{"formula": "ordered Mg0.5Zn0.5O", "sg": "Pmc21, No. 26", "case": "(010)-oriented surface, 17.0 Å slab", "xc": "MACE-MPA-0 (machine-learned potential)", "surface formation energy [J m⁻²]": 0.94}
{"formula": "ordered Sn0.5Ge0.5O2", "sg": "P21/m, No. 11", "xc": "MACE-MPA-0+D3(BJ) (machine-learned potential)", "remark": "doubtful", "cell volume per atom [Å3/atom]": 12.4}
{"formula": "WGeSi", "case": "(010)-oriented film, ~8 Å slab cut parallel to {001} of the tetragonal parent structure, with Ta occupying the outermost Ge sites", "xc": "DFT-r2SCAN", "calculated E_gap [eV]": 0.00}
{"formula": "W3MoSSe7", "sg": "P3m1, No. 156", "case": "neutral tungsten vacancy (site 2 of 3), supercell size: 36 atoms, reference: pure elements", "xc": "PET-OMat-S+D3(BJ) (machine-learned potential)", "formation energy [eV]": 4.28}
{"formula": "Fe-Co-Ga-Al compound FeCoGaAl", "sg": "P4mm, No. 99", "case": "gallium-site zinc, 1-in-8 replacement", "xc": "DFT-PBE", "energy of substitution [eV]": 0.57}
{"formula": "Pd-Ni compound PdNi5", "sg": "C2/m, No. 12", "case": "(100)-oriented surface, 7.5 Å slab", "xc": "DFT-r2SCAN", "remark": "doubtful: it includes the strain energy of another functional's geometry", "surface formation energy [J m⁻²]": 2.22}
{"formula": "1T-PtTe2", "xc": "r²SCAN+D3(BJ)", "calculated E_gap [eV]": 0.00, "observed": "PtTe2 (1T monolayer, P-3m1): band gap = 0.51 eV (monolayer, film, scanning tunneling spectroscopy)"}
{"formula": "silver thallium selenide (AgTlSe)", "sg": "Pnma, No. 62", "xc": "HSE06@PBE", "calculated E_gap [eV]": 1.11}